Simulation summary

1. CuNiLa₂ (space group Amm2, #38): SCAN+rVV10 formation enthalpy -0.2 eV/atom
2. La2AlSbTe6 (space group Cm): HSE06+D3(BJ) formation enthalpy -0.9 eV/atom
3. AgNi₇ (space group Fm3̄m, #225): MACE-MPA-0 (machine-learned potential) formation enthalpy 0.2 eV/atom
4. WTi₅ (space group P1̄, #2): optB88-vdW (remark: doubtful: it includes the strain energy of another functional's geometry) formation enthalpy 0.0 eV/atom
5. AlGaZr₆ (space group P6̄m2, #187): GGA-PBEsol formation enthalpy -0.3 eV/atom
6. In3AlBi4 (space group P-43m): GGA-PBEsol formation enthalpy 0.1 eV/atom
7. Pb2CaMoO6 (space group C2/m): N12 formation enthalpy -1.9 eV/atom
8. Al₂AgPt₂Zr₃Mg (space group Amm2, #38): PET-OMat-S (machine-learned potential) formation enthalpy -0.7 eV/atom
9. ReCsCl₆ (space group R3̄, #148): MS-B86bl (remark: doubtful: it includes the strain energy of another functional's geometry) formation enthalpy -0.8 eV/atom
10. RhPSe (space group P2₁3, #198): HSE formation enthalpy -0.9 eV/atom
11. BaRaZrSnO6 (space group F-43m): r²SCAN formation enthalpy -3.0 eV/atom
12. dipotassium diselenide (space group P6₃/mmc, #194): GGA-PBEsol formation enthalpy -0.9 eV/atom
13. Co₄TiGe₃ (space group I4/mmm, #139): optB88-vdW (remark: doubtful: it includes the strain energy of another functional's geometry) formation enthalpy -0.2 eV/atom
14. Hg₄O₂TeS (space group Cm, #8): r²SCAN formation enthalpy -0.2 eV/atom
15. BiYNa₂Se₄ (space group P2/m, #10): r²SCAN formation enthalpy -1.4 eV/atom
16. KSeO₄ (space group P1̄, #2): HSE formation enthalpy -0.9 eV/atom
17. AgCeGe (space group P6₃mc, #186): r²SCAN formation enthalpy -0.6 eV/atom
18. GaCuYMg (space group F4̄3m, #216): GGA-PBEsol formation enthalpy -0.4 eV/atom
19. L12 Ti3Al (space group Pm-3m): DFT-LDA formation enthalpy -0.3 eV/atom [experiment: Ti3Al (P63/mmc): formation enthalpy = -100 kJ/mol]
20. Bi₂GaInS₂ (space group Cm, #8): SevenNet-0+D3(BJ) (machine-learned potential) formation enthalpy -0.4 eV/atom
21. KLiSO4 (space group F-43m): WC (remark: doubtful: it includes the strain energy of another functional's geometry) formation enthalpy -1.9 eV/atom
22. SrSiF6 (space group Fm-3m): optB88-vdW formation enthalpy -3.6 eV/atom
23. B₃AlP₃As (space group Pmm2, #25): GGA-PBEsol formation enthalpy -0.2 eV/atom
24. Sn₆S₅Se (space group P3̄m1, #164): GGA-PBEsol formation enthalpy -0.5 eV/atom
25. CdPdSr (space group P6̄m2, #187): r²SCAN formation enthalpy -0.5 eV/atom
26. Ag₂MgSiSe₄ (space group Pmn2₁, #31): GGA-PBEsol formation enthalpy -0.5 eV/atom
27. Pt₃TeSSe₄ (space group Cm, #8): r²SCAN (remark: doubtful: it includes the strain energy of another functional's geometry) formation enthalpy -0.4 eV/atom
28. Ca2Mg2PAsI2 (space group P2/m): DFT-LDA formation enthalpy -1.3 eV/atom
29. ZrSrO₂Se (space group P4mm, #99): GGA-PBEsol formation enthalpy -2.8 eV/atom
30. Ca4GeAs (space group P4/mmm): r²SCAN formation enthalpy -0.9 eV/atom
31. PtAuSrSi₂ (space group I4̄m2, #119): WC formation enthalpy -0.7 eV/atom
32. Pd₃Nb₂ (space group Immm, #71): HSE formation enthalpy -0.4 eV/atom